With HSE06+SOC, we obtain for electron carriers in scheelite-type CaF4Zn a thermopower S with 1e+18 carriers/cm³ at 300 K of -420 μV K⁻¹, a thermopower S with 1e+19 carriers/cm³ at 300 K of -228 μV K⁻¹ and a thermopower S with 1e+20 carriers/cm³ at 300 K of -77 μV K⁻¹. With HSE06+SOC, we obtain for holes in dolomite-type SrSn(BO3)2 in R-3 a maximum power factor divided by relaxation time at 300 K of 19 ×10¹⁰ W/(m K² s), a maximum power factor divided by relaxation time at 600 K of 28 ×10¹⁰ W/(m K² s) and a maximum power factor divided by relaxation time at 900 K of 31 ×10¹⁰ W/(m K² s). Calculations on free holes in skutterudite As3Co with r2SCAN+SOC (remark: The undoped crystal's own electrons and holes change the coefficient by 10 μV/K or more up to 10¹⁹ per cm³ at 600 K and up to 10¹⁹ at 900 K, and the second set's often at heavier doping and lower temperature too. Those values hang on the gap, and on giving electrons and holes the same relaxation time. r2SCAN usually makes a gap too narrow. HSE06 gives these bands a gap of 0.58 eV) yield a peak relaxation-time-normalized power factor at 600 K with S at least 100 μV K⁻¹ in absolute value of 2.8 ×10¹⁰ W/(m K² s) and a peak relaxation-time-normalized power factor at 900 K with S at least 100 μV K⁻¹ in absolute value of 5.2 ×10¹⁰ W/(m K² s). With r2SCAN+rVV10, we obtain for monoclinic Sn(SO4)2·2H2O in P21/c, no. 14 a volume of 10 Å^3/atom. In the lab, it shows a volume of 10.86 Å³/atom (293 K, diffraction).